{"compound": "magnesium tetraboride", "space_group": "Pnma, No. 62", "system": "+3.6% biaxial strain in the (001) plane", "method": "DFT (PBEsol)", "V/N [Å³/atom]": 9.2, "experimental value": "unstrained MgB4 (Pnma): volume = 9.04 Å³/atom (diffraction)"}
{"compound": "CaPdPO6", "space_group": "P312, No. 149", "system": "-3.6% biaxial strain in the (0001) plane", "method": "DFT (PBEsol)", "V/N [Å³/atom]": 10.9}